Simulation summary

VTi2NbSi8 (space group Amm2)
functional: DFT (PBEsol)
volume per atom: 14 Å3/atom

ordered ZrGe0.5Si0.5O4 (space group Pmmm)
functional: DFT (PBE)
volume per atom: 11 Å3/atom

TiMn6P4 (space group P-6m2)
functional: DFT (PBE)
volume per atom: 12 Å3/atom

wurtzite AlN (space group P63mc)
functional: BLYP
volume per atom: 11 Å3/atom
measured: volume 10.43 Å³/atom (diffraction)

EuIn2Al2 (space group Imm2)
functional: DFT (PBE)
volume per atom: 25 Å3/atom

In2O3 (space group Pbcn), -2.4% uniaxial strain along [001]
functional: DFT (PBEsol)
volume per atom: 12 Å3/atom
measured: unstrained In2O3 (R-3c): volume 12.61 Å³/atom (diffraction)

Ca3Ga (space group Fm-3m)
functional: BLYP
volume per atom: 31 Å3/atom

MoAg (space group Cmmm)
functional: AM05
volume per atom: 16 Å3/atom

tetragonal PbTiO3 (space group P4mm), +0.75% uniaxial strain along [110]
functional: DFT (PBE)
volume per atom: 14 Å3/atom
measured: unstrained PbTiO3 (P4mm): volume 12.62 Å³/atom (298 K, diffraction)

Sn4GeSi3 (space group Pmm2)
functional: DFT-LDA
volume per atom: 27 Å3/atom

ordered Hf0.25Zr0.25Ti0.5W2 (space group P3m1), -1.2% (0001) biaxial strain
functional: PET-MAD-S 1.6 (machine-learned potential)
volume per atom: 17 Å3/atom

CdTe (cadmium(II) telluride), -2.4% (001) biaxial strain
functional: bond-order (force field)
volume per atom: 33 Å3/atom
measured: unstrained CdTe (F-43m): volume 34.01 Å³/atom (diffraction)

FePd3Cu3Al (space group P-4m2)
functional: DFT (PBEsol)
volume per atom: 13 Å3/atom

Sr2HfSnO6 (space group I4/m), -2% axial strain in the [110] direction
functional: DFT (PBE)
volume per atom: 14 Å3/atom

fluorite-type cobalt disilicide (space group Fm-3m)
functional: PW91
volume per atom: 13 Å3/atom
measured: volume 12.87 Å³/atom (diffraction)

ordered AlP0.5Sb0.5 (space group R3m)
functional: PBE+D3
volume per atom: 25 Å3/atom

hcp Pb (space group P63/mmc)
functional: PET-OMAD-S (machine-learned potential)
volume per atom: 30 Å3/atom
measured: volume 29.31 Å³/atom (diffraction)

PbMgS2 (space group R3m), at 1.5 GPa
functional: rev-vdW-DF2
volume per atom: 27 Å3/atom

ordered GaTe0.25Se0.5S0.25 (space group P3m1), +1% axial strain in the [11-20] direction
functional: PBE+D3(BJ)
volume per atom: 25 Å3/atom

TiZr2O6 (space group Immm)
functional: DFT-LDA
volume per atom: 10 Å3/atom

ordered Sr0.5Ca0.5O (space group R-3m), +1.2% axial strain in the [0001] direction
functional: MACE-MPA-0 (machine-learned potential)
volume per atom: 16 Å3/atom

AlB2N2As (space group Cm)
functional: rVV10
volume per atom: 15 Å3/atom

SrRuO3 (space group I4/mcm), -0.8% biaxial strain in the (001) plane
functional: DFT (PBE)
volume per atom: 12 Å3/atom
measured: unstrained SrRuO3 (Pnma): volume 12.08 Å³/atom (diffraction)

Cd2SiMoO7 (space group Cm), -1% uniaxial strain along [010]
functional: MACE-MPA-0 (machine-learned potential)
volume per atom: 14 Å3/atom

ordered Hf0.25Zr0.5Ti0.25O2 (space group P-42m), +1.5% axial strain in the [001] direction
functional: SevenNet-l3i5 (machine-learned potential)
volume per atom: 11 Å3/atom

H4NF (space group P63mc)
functional: r2SCAN meta-GGA
volume per atom: 10 Å3/atom
measured: volume 10.17 Å³/atom (diffraction)

CoNi3Si8 (space group Cmmm), +2% (001) biaxial strain
functional: MACE-MPA-0 (machine-learned potential)
volume per atom: 14 Å3/atom

PtCu2 (space group P-3m1)
functional: DFT (PBE)
volume per atom: 13 Å3/atom

CoPt2NiSi2 (space group R3m)
functional: r2SCAN meta-GGA
volume per atom: 14 Å3/atom

Ga3NPAs (space group P3m1)
functional: PET-OMAD-S (machine-learned potential)
volume per atom: 18 Å3/atom

Ga2B2N3As (space group Pmm2), at p = 2 GPa
functional: rev-vdW-DF2
volume per atom: 13 Å3/atom

YCd4PO4 (space group P4/mmm)
functional: DFT (PBE)
volume per atom: 17 Å3/atom